Calculated properties

ordered MgTe0.2Se0.8 (I-4m2, #119) by r2SCAN+rVV10 -> shear modulus 16 GPa, Young's modulus 43 GPa
Mo3Ti (101) surface (Immm, #71) by r²SCAN -> surface energy 3.2 J/m²
CsTiO5As (Pna21, #33) by HSE06 -> volume 16 Å³ per atom [observed: volume = 15.47 Å³/atom (297 K, diffraction)]
spinel CdFe2O4 (Fd-3m) by r²SCAN -> volume 12 Å³ per atom
Ti5B6 (Cmmm, #65) by linear response in r2SCAN -> electron-phonon coupling λ 0.24
In2CaP2 (P63/mmc, #194) by r²SCAN -> density 4.44 g/cm³, energy above competing phases -69 meV/atom, cohesive energy 3.51 eV/atom
Co2LiS4 (Fd-3m, #227) by r²SCAN -> volume 16 Å³ per atom
ordered In0.5Ga0.5N (I-42d, #122) by r2SCANh -> energy of formation -0.4 eV per atom
AgPS (Pnma, #62) by r2SCAN+U -> energy of formation -0.2 eV per atom
pseudowollastonite-type strontium germanate (C2/c, #15) by r2SCANh (remark: without LO-TO splitting) -> top optical phonon 910 cm⁻¹
tetragonal platinum(II) oxide, start: r²SCAN by G0W0's levels and their symmetry (from r2SCAN, with HSE06's spin-orbit coupling) -> margin of the class by G0W0 0.35 eV, inversion energy by G0W0 (negative if inverted) 0.35 eV
CoLi4F7 (F-43m, #216) by HSE06, on the structure from r2SCAN+U, of the electrons alone, at long wavelengths -> birefringence 0.013, refractive index 1.406
lutetium aluminum garnet (LuAG), gap: G0W0, wavelength: 193, thickness: 500 by r2SCAN with independent particles and G0W0's gap -> spread of the onset of absorption between polarisations 0.00 eV, absorption coefficient at 193 nm 0.00 per μm, limiting solar efficiency of a film 500 nm thick 0.0 %, electronic permittivity by independent particles 3.09, Abbe number 85.8
TiSrGeO5 (P21/c, #14) by r²SCAN -> energy of formation -2.9 eV per atom
Na2AsTe2 (P212121, #19) by the Bethe-Salpeter equation (on r2SCAN's bands) -> binding energy of the lowest singlet exciton by the Bethe-Salpeter equation 0.252 eV, height of the lowest singlet exciton above the lowest triplet 98.5 meV, best-polarised oscillator strength of the first bright exciton 1.0 per nm³, total oscillator strength of the first bright exciton 0.34 per nm³, separation of the lowest singlet from the first that isn't dark 0.000 meV, height of the first bright exciton above the lowest singlet 0.000 meV
MnMo2B2 (P4/mbm, #127) by r²SCAN -> calculated band gap 0.0 eV
IrFe3 (Fm-3m, #225) by r²SCAN -> density 11.76 g/cm³, energy above competing phases 7 meV/atom, cohesive energy 5.43 eV/atom, states at Fermi level 0.28 per eV per atom
Pb7SCl12 (R-3, #148) by r2SCAN+rVV10 -> energy of formation -1.3 eV per atom
ZnCu2GeTeS3 (P1, #1), temperature: 300 by r²SCAN -> lattice thermal conductivity in its best direction at 300 K by the Boltzmann equation in r2SCAN 6.53 W/(m K), mean lattice thermal conductivity with one isotope of each element at 300 K by the Boltzmann equation in r2SCAN 6.22 W/(m K), share of the heat-carrying phonons' scattering that is by four-phonon collisions at 300 K by the Boltzmann equation in r2SCAN 11.9 %, free path beyond which half of the heat is carried at 300 K by the Boltzmann equation in r2SCAN 131.7 nm, lattice thermal conductivity along a at 300 K by the Boltzmann equation in r2SCAN 5.99 W/(m K), lattice thermal conductivity along b at 300 K by the Boltzmann equation in r2SCAN 6.22 W/(m K)
V5P3 (0001) surface (P63/mcm, #193) by r²SCAN -> work function 3.7 eV
ilmenite-type MgGeO3 (R-3) by r2SCAN with the gap of HSE06, with independent particles -> highest principal long-wave refractive index 1.80, energy of the single oscillator that stands for its dispersion 12.7 eV
pyrochlore Pt2Nd2O7 by HSE06 -> density 9.39 g/cm³, energy above competing phases -86 meV/atom
Nb2CaO4 (Pbcm, #57) by PBE0 -> electronic permittivity 7.67, lowest optical vibration at Γ 34 cm⁻¹, highest vibration at Γ, with the longitudinal shift 746 cm⁻¹
ScAgSe2 (P212121, #19) by r2SCANh -> calculated band gap 1.7 eV
Sc2SeS2 (Immm, #71) by r2SCAN+rVV10 -> lattice thermal conductivity along a at 300 K by the Boltzmann equation in r2SCAN 13.39 W/(m K), lattice thermal conductivity along b at 300 K by the Boltzmann equation in r2SCAN 10.35 W/(m K), lattice thermal conductivity along c at 300 K by the Boltzmann equation in r2SCAN 7.62 W/(m K), free path beyond which half of the heat is carried at 300 K by the Boltzmann equation in r2SCAN 35.8 nm, mean lattice thermal conductivity with one isotope of each element at 300 K by the Boltzmann equation in r2SCAN 10.61 W/(m K), share of the heat-carrying phonons' scattering that is by four-phonon collisions at 300 K by the Boltzmann equation in r2SCAN 14.5 %
scheelite-type yttrium arsenate, temperature: 300, grain: 20, mass of: As, mass: 50.9 by Boltzmann equation in r2SCAN, with As's mass set to 50.9 -> mean lattice thermal conductivity at 300 K by the Boltzmann equation in r2SCAN, with one element's mass changed 10.87 W/(m K), lattice thermal conductivity in its best direction at 300 K by the Boltzmann equation in r2SCAN, with one element's mass changed 11.99 W/(m K), lattice thermal conductivity in its worst direction at 300 K by the Boltzmann equation in r2SCAN, with one element's mass changed 8.63 W/(m K), ratio of the best direction's lattice thermal conductivity to the worst's at 300 K by the Boltzmann equation in r2SCAN, with one element's mass changed 1.39, mean lattice thermal conductivity with one isotope of each element at 300 K by the Boltzmann equation in r2SCAN, with one element's mass changed 10.88 W/(m K), mean width of the phonons, as a share of their frequency, at 300 K by the Boltzmann equation in r2SCAN, with one element's mass changed 1.05 %
ordered In0.5Al0.5N (P3m1, #156) by r²SCAN -> net moment 0.0 μB per atom
Bi5Sr3O12 (Ia-3d, #230) by r²SCAN -> density 7.22 g/cm³, energy above competing phases 129 meV/atom, cohesive energy 4.24 eV/atom, states at Fermi level 0.23 per eV per atom
Pr2Sn2O7 (Fd-3m) by r2SCAN, without spin-orbit coupling, over all directions -> mean electron mass 0.35 electron masses
Sr3P14 (P21/c, #14) by DD-r2SCANH with spin-orbit coupling -> excess of the least direct gap over the band gap by DD-r2SCANH 0.05 eV
Ga2Zr3 (P4/mbm, #127) by r²SCAN -> calculated band gap 0.0 eV
Ba2InSbO6 (Fm-3m) by AMSET without the carriers' screening of phonons (r2SCAN's bands fitted to HSE06's, with spin-orbit coupling) -> share of polar phonons in the pure crystal's scattering of holes at 600 K 98 %, ratio of the best axis's peak power factor with holes at 600 K by AMSET to the worst axis's at that doping 1.0, peak power factor with holes at 600 K by AMSET along the best axis 4.6 μW/(cm K²), conductivity with 10¹⁹ holes per cm³ at 600 K by AMSET 2 S/cm, mobility with 10¹⁹ holes per cm³ at 600 K by AMSET 1 cm²/(V s)